Calculated properties

With DFT-r2SCAN, we obtain for half-Heusler ZrPtSn (temperature: 300) a κ_L,c(300 K) from DFT (r2SCAN) + phonon BTE of 16.74 W/m-K and an increase in κ_L from natural abundance to isotopically pure at room temperature in r2SCAN of 5.5 %.

With DFT-r2SCAN, we obtain for chalcopyrite ZnSiSb2 (temperature: 300) a κ_L,c(300 K) from DFT (r2SCAN) + phonon BTE of 19.78 W/m-K.

Calculations on TlLa2Mo2O8(AsO4) in C2/c (temperature: 300) with DFT-r2SCAN yield a κ_L,c(300 K) from DFT (r2SCAN) + phonon BTE of 1.23 W/m-K.

Calculations on Mg6Si4C4O7 in P-3m1 (temperature: 300, grain: 20) with DFT-r2SCAN yield a κ_L,c(300 K) from DFT (r2SCAN) + phonon BTE of 18.23 W/m-K.

Calculations on zinc blende InP in F-43m (temperature: 300, grain: 20) with r2SCAN+rVV10 yield a κ_L,c(300 K) from DFT (r2SCAN) + phonon BTE of 70.73 W/m-K. Experiment gives it a thermal conductivity of 70 W/(m K) (zincblende, 298 K).

Calculations on Mg4SnAs2Se3 in I-4m2 (temperature: 300) with DFT-r2SCAN yield a κ_L,c(300 K) from DFT (r2SCAN) + phonon BTE of 8.67 W/m-K.

Calculations on InGa2P3 in Imm2 (temperature: 300) with r2SCAN+rVV10 yield a κ_L,c(300 K) from DFT (r2SCAN) + phonon BTE of 48.27 W/m-K and an increase in lattice thermal conductivity on isotopic purification at room temperature (dispersion-corrected r2SCAN) of 3.8 %.

With r2SCAN+rVV10, we obtain for LaIr4Sn2GeSb9 in P1 (temperature: 300) a κ_L,c(300 K) from DFT (r2SCAN) + phonon BTE of 3.05 W/m-K.

Calculations on DyTa3S6 in P6322 (temperature: 300) with DFT-r2SCAN yield a κ_L,c(300 K) from DFT (r2SCAN) + phonon BTE of 5.38 W/m-K.

With DFT-r2SCAN, we obtain for Li3La6ZnIn3Se16 in R3c (temperature: 300) a κ_L,c(300 K) from DFT (r2SCAN) + phonon BTE of 1.04 W/m-K.

With r2SCAN+D4, we obtain for Al4O3(AsO4)2 in P-1 (temperature: 300) a κ_L,c(300 K) from DFT (r2SCAN) + phonon BTE of 2.66 W/m-K.

With DFT-r2SCAN, we obtain for BeB2C2 in Pmmn (temperature: 300) a κ_L,c(300 K) from DFT (r2SCAN) + phonon BTE of 161.45 W/m-K and an increase in κ_L from natural abundance to isotopically pure at room temperature in r2SCAN of 6.7 %.

Calculations on WMoS4 in Pmma (temperature: 300) with r2SCAN+rVV10 yield a κ_L,c(300 K) from DFT (r2SCAN) + phonon BTE of 74.56 W/m-K.

With r2SCAN+rVV10, we obtain for HgCd3Se8 in R-3 (temperature: 300) a κ_L,c(300 K) from DFT (r2SCAN) + phonon BTE of 0.88 W/m-K.

Calculations on Mg6As3P in P-3m1 (temperature: 300) with r2SCAN+rVV10 yield a κ_L,c(300 K) from DFT (r2SCAN) + phonon BTE of 1.39 W/m-K.

With r2SCAN+rVV10, we obtain for AgInTe2 in I-42d (temperature: 300) a κ_L,c(300 K) from DFT (r2SCAN) + phonon BTE of 1.65 W/m-K. Experimentally, AgInTe2 (I-42d) has a thermal conductivity of 2.05 W/(m K) (polycrystal, 295 K, laser flash).